Computed values

PET-OMat-S (machine-learned potential) predicts that ordered BaAu₂Al₀.₅Ga₀.₅Ge in C222 has a volume of 23.9 A^3/atom.
DFT (PBEsol) gives AlB2-type MgB₂ in P6/mmm (-1.5% uniaxial strain along [11-20]) a volume of 9.4 A^3/atom. When unstrained MgB2 (P6/mmm) is measured, the volume is 9.68 Å³/atom (diffraction).
r2SCAN meta-GGA gives Rb2LaBiSe4 in P2/m a volume of 33.3 A^3/atom.
DFT (PBEsol) predicts that Al5 Co1 La1 in P4/mmm (at 3 GPa) has a volume of 17.6 A^3/atom.
DFT (PBEsol) gives ordered Mg₀.₅Cd₀.₅O in R3̄m a volume of 11.1 A^3/atom.
PET-MAD-S 1.6 (machine-learned potential) predicts that ordered ZnS₀.₂Se₀.₆Te₀.₂ in R3m has a volume of 23.2 A^3/atom.
optPBE-vdW gives ordered InP₀.₂₅As₀.₇₅ in Pm a volume of 29.2 A^3/atom.
DFT (PBEsol) predicts that Ru3 Ta2 Y1 in P4/mmm has a volume of 16.8 A^3/atom.
r2SCAN meta-GGA predicts that Y3Ag2AuCu3In3 in Imm2 has a volume of 19.6 A^3/atom.
r2SCAN meta-GGA gives Ba1 Cu1 Sr1 in I4mm a volume of 37.6 A^3/atom.
HSE06 hybrid DFT gives IrPdCuGa in F-43m (at 10 GPa) a volume of 12.9 A^3/atom.
r2SCAN+rVV10 predicts that Ni2 O1 Se1 in Fmmm has a volume of 13.6 A^3/atom.
DFT (PBEsol) gives BaCaAsF in P4/nmm a volume of 25.8 A^3/atom.
r2SCAN meta-GGA gives Ga2AsTe in R-3m a volume of 21.7 A^3/atom.
r2SCAN meta-GGA predicts that Y4Au3Cd in P4/mmm has a volume of 23.8 A^3/atom.
WC gives ordered Sc₀.₅In₀.₅N in R3̄m a volume of 12.0 A^3/atom.
r2SCAN meta-GGA gives Hf1 Mo1 N4 Ti2 in Pmm2 a volume of 10.1 A^3/atom.
r2SCAN meta-GGA predicts that Cu2 Ge1 O4 in C2/c (-1.2% uniaxial strain along [100]) has a volume of 10.8 A^3/atom.
r2SCAN+D3(BJ)-ATM predicts that ε1-Cu₃Ge (-1% uniaxial strain along [001]) has a volume of 12.2 A^3/atom.
r2SCAN+SOC gives Fr2NbSeCl5 in I4mm (-1.5% uniaxial strain along [001]) a volume of 33.3 A^3/atom.
r2SCAN meta-GGA predicts that Y2NbVO8 in I-4m2 has a volume of 14.0 A^3/atom.
TM predicts that Ag3 Al4 Ti1 in P4/mmm has a volume of 16.0 A^3/atom.
PET-OMat-S (machine-learned potential) gives Cu4 Nb1 Pt1 in F4̄3m a volume of 13.2 A^3/atom.
DFT (PBEsol) predicts that Ba1 Ca1 Ga1 Ir1 in R3m has a volume of 31.3 A^3/atom.
DFT-LDA predicts that Al1 Ga1 S4 Sr1 in P4/nbm has a volume of 22.2 A^3/atom.
r2SCAN+SOC predicts that InB3AsSb3 in P3m1 has a volume of 21.0 A^3/atom.
HSE06 hybrid DFT predicts that Hf3 Pd2 Si4 Ta1 in Cm has a volume of 16.1 A^3/atom.
DFT-LDA gives ordered LiGaSe₀.₅Te₁.₅ in C2 a volume of 26.6 A^3/atom.
DFT-LDA predicts that Cd2 Ge1 Se4 in I4̄2m (+0.8% biaxial strain in the (001) plane) has a volume of 26.4 A^3/atom.
EAM (force field) gives Mo3 Ta2 Ti1 in P4/mmm a volume of 16.6 A^3/atom.
MACE-MPA-0 (machine-learned potential) gives Cd2 Mg1 Sb2 in P3̄m1 a volume of 27.6 A^3/atom.
HSE06 hybrid DFT gives ordered GaP₀.₂As₀.₂Sb₀.₆ in R3m (-1.6% biaxial strain in the (10-10) plane) a volume of 25.3 A^3/atom.